Simulation summary

[DD-PBE0] LiAgAuTaTe4 [P222]: calculated Eg^dir = 1.837 eV
[hybrid DFT (HSE06)] Ta₅W₂ [C2/m, monoclinic], biaxially strained by -1.5% in the (001) plane: density of states N(E) averaged over approximately EF ± 0.2 eV = 0.710 states/eV per atom, E_strain = 9.859 meV per atom, average of the two in-plane principal stresses (tension taken as positive) = -6.161 GPa
[GW (G0W0@r²SCAN)] Nb₂MoO₈ [Cmm2, orthorhombic], -3.6% uniaxial strain parallel to [010]: calculated band gap = 2.81 eV
[MVS] Zn2Hg4SSe5 [P3m1]: hole effective mass (harmonic mean over directions) = 0.308 mₑ
[DFT (PBEsol)] Ni₃AgCuGa₃ [Pmm2, orthorhombic], biaxially strained by +1.5% in the (100) plane: density of states N(E) averaged over approximately EF ± 0.2 eV = 0.493 states/eV per atom, E_strain = 3.473 meV per atom, average of the two in-plane principal stresses (tension taken as positive) = 3.041 GPa
[DFT (PBEsol)] rhombohedral B₁₃C₂: elastic constant C33 = 452.2 GPa, elastic constant C44 = 104.0 GPa, Hill-averaged Poisson ratio = 0.227, longitudinal sound speed in the polycrystalline material = 13.23 km/s, polycrystalline transverse sound velocity = 7.865 km/s, elastic-constant Debye temperature TD = 1332 K
[hybrid DFT (HSE06)] post-perovskite dimanganese trioxide: maximum local spin moment = 4.520 μB [experiment: Mn2O3 (Pbca): ordered moment 4.2 μB (for Mn, 2 K, neutron powder diffraction)]
[MACE-MPA-0 (machine-learned potential)] MnRhCu₆ [Fmmm, orthorhombic]: atomic volume = 12.7 A^3/atom
[MS1] SbSe₂ [C2/m, monoclinic], biaxially strained by +2% in the (001) plane: calculated band gap = 0.89 eV
[DFT (r2SCAN)] La2FeGaC [P4/mmm]: magnetic moment = 0.27 Bohr magnetons per atom
[MACE-MPA-0 (machine-learned potential)] BePbN₂ [I4̄2d, tetragonal] (remark: without LO-TO splitting): top zone-centre optical mode = 595 cm⁻¹
[SevenNet-0+D3(BJ) (machine-learned potential)] SrTiN₂O₈ [C2/c, monoclinic]: lowest zone-centre optic mode frequency (negative when imaginary) = 27.67 cm⁻¹
[DFT (LDA)] SnNbPt2Se8 [P2/m]: density of states N(E) averaged over approximately EF ± 0.4 eV = 0.335 states/eV per atom
[r²SCAN+SOC] Ba₄Zn₆TlSiSn₈ [I4̄2m, tetragonal] (remark: doubtful): density of states N(E) averaged over approximately EF ± 0.4 eV = 0.243 states/eV per atom
[DFT (r2SCAN)] BaMgS₂ [Pmmn, orthorhombic]: E_form = -2.04 eV per atom
[rVV10] CFN [Imm2, orthorhombic]: atomic volume = 15.6 A^3/atom
[DFT (PBEsol)] FePd₂PtNi₄ [Pmmm, orthorhombic], lattice parameters set to FeCo₂PtNi₄ values: density of states N(E) averaged over approximately EF ± 0.2 eV = 1.118 states/eV per atom, near-EF spin polarization = -44.98 %, VRH shear modulus G = 128.5 GPa, E_Hill = 343.2 GPa, maximum local spin moment = 2.810 μB, Hill-averaged Poisson ratio = 0.335
[hybrid DFT (HSE06)] Sb₂InSn [P4/mmm, tetragonal], biaxially strained by -2% in the (001) plane (remark: doubtful: the k-mesh, or the interpolation on it, may be too coarse): density of states N(E) averaged over approximately EF ± 0.2 eV = 0.452 states/eV per atom, ⟨vF⟩ = 9.180 10⁵ m/s
[DFT (PBEsol)] MgCd₂ZnTe₄ [R3m, rhombohedral], biaxially strained by -2.25% in the (0001) plane: calculated band gap = 0.82 eV
[PBEsol+DMFT] full-Heusler MnCo₂Si, biaxially strained by +1.2% in the (001) plane: largest long-lived d-shell local moment in the paramagnetic state = 3.278 μB, largest instantaneous d-shell magnetic moment = 3.482 μB
[r²SCAN+D3(BJ)] Hf2S2TeSe [Pmc21]: E_form = -1.56 eV per atom
[PBEsol+DMFT] TiPt2CoGe2 [P-6m2], at 6 GPa: largest long-lived d-shell local moment in the paramagnetic state = 0.381 μB, largest instantaneous d-shell magnetic moment = 1.657 μB, effective mass enhancement = 1.356
[DFT (PBEsol)] Li2TlGaSe4 [Fmm2]: ΔE relative to the I4̄ configuration = 8.126 meV per atom
[DFT (PBEsol)] Ir₂CuAl [P4/mmm, tetragonal]: theoretical density = 15.12 g/cm3, mean NN distance = 2.568 Å, lattice parameter a = 4.196 Å, unit cell dimension c = 2.962 Å, average distance from the Ir site to its 8 nearest neighbors = 2.568 Å